Computed values

crystal; space group; system; expt.; theory; remark; atomic volume [Å3/atom]
hexagonal PdNiPt8La2; P6/mmm, hexagonal; -2% equibiaxial strain in (10-10); -; PET-OMAD-S (machine-learned potential); -; 17.6
orthorhombic Al6Ag2NiMo; Amm2, orthorhombic; -; -; DFT-PBEsol; -; 14.8
C13H16Ru; P-1; at 6 GPa; C13H16Ru (P-1) at ambient pressure: volume = 8.54 Å³/atom (100 K, diffraction); optB88-vdW; -; 6.8
hexagonal SnZr3; P63/mmc, hexagonal; -; SnZr3 (Pm-3n): volume = 22.31 Å³/atom (diffraction); DFT-HSE06; -; 22.2
BeCu3S4; P-43m; -; -; DFT-PBEsol; -; 16.1
monoclinic FePS4; C2/m, monoclinic; -; -; rev-vdW-DF2; -; 17.1
tetragonal ordered LuW0.5Mo0.5; P4mm, tetragonal; -3% equibiaxial strain in (100); -; DFT-r2SCAN; -; 20.6
Pt3NiS8; R-3m; +2.4% biaxial strain in the (10-10) plane; -; HSE06+D3; -; 19.9
rhombohedral SnRaH6; R-3, rhombohedral; -; -; DFT-HSE06; -; 13.5
trigonal ordered HgS0.25Te0.75; P3m1, trigonal; -; -; Stillinger-Weber (force field); -; 31.3
Ag2Al2S3Te; C2; +0.8% uniaxial strain along [001]; -; PET-MAD-S 1.6 (machine-learned potential); -; 23.4
Zn2TiO4; P4322; +0.75% biaxial strain in the (001) plane; unstrained Zn2TiO4 (P4322): volume = 10.81 Å³/atom (diffraction); DFT-HSE06; -; 10.9
YMn2Co2; I4/mmm; -1% biaxial strain in the (110) plane; -; DFT-r2SCAN; doubtful; 15.4
hexagonal GaFe2C; P-6m2, hexagonal; -1% equibiaxial strain in (10-10); -; DFT-PBEsol; -; 10.2
L12 Pt3Fe; -; -0.8% equibiaxial strain in (001); unstrained Pt3Fe (Pm-3m): volume = 14.42 Å³/atom (diffraction); SevenNet-0 (machine-learned potential); not the ground state; 14.6
rhombohedral thallous oxide; R-3m, rhombohedral; -; volume = 22.51 Å³/atom (diffraction); r2SCAN+D3(BJ); -; 22.9
AgInSn5; P4/mmm; -; -; PET-MAD-S 1.6 (machine-learned potential); -; 27.1
triclinic As4SO7; P-1, triclinic; -; -; rev-vdW-DF2; -; 16.1
Au3Hg2In3Se8; P-4; -; -; DFT-r2SCAN; -; 28.1
orthorhombic PbGe2Si5; Pmm2, orthorhombic; uniaxially strained by +1.2% along [001]; -; PET-OMAD-S (machine-learned potential); -; 22.8
hexagonal PtPd5; P-62m, hexagonal; -; -; EAM (force field); -; 14.8
monoclinic Ni7PtSi8; Cm, monoclinic; -; -; GFN1-xTB (tight binding); doubtful: it relaxed to a cell whose proportions differ from the given one's by over 8%; 14.2
Y3GaSe2; Immm; -; -; PET-OMat-S (machine-learned potential); -; 24.7
tetragonal Pd9MoTa2; P4/mmm, tetragonal; +3.6% equibiaxial strain in (001); -; DFT-PBEsol; -; 15.4
orthorhombic Bi2SbS4; Imma, orthorhombic; -; -; DFT-r2SCAN; -; 26.6
triclinic MoNb2TaC4; P1, triclinic; ordered Cm structure; -; DFT-PBEsol; -; 10.8
C24H15F6O8BiS8; P-1; -; -; SevenNet-l3i5+D3(BJ) (machine-learned potential); -; 11.7
AgCo4Ni3; P3m1; -; -; MACE-MPA-0 (machine-learned potential); -; 11.9
orthorhombic In2Au; Pnma, orthorhombic; -; In2Au (Fm-3m): volume = 22.91 Å³/atom (diffraction); DFT-r2SCAN; -; 22.5
Cu2ZnPbS4; Ama2; -; -; DFT-PBEsol; -; 20.0
cubic Os3Si; Fm-3m, cubic; -; -; PET-OMat-S (machine-learned potential); -; 14.2
AuPbBi; P3m1; -; -; MACE-MPA-0 (machine-learned potential); -; 31.2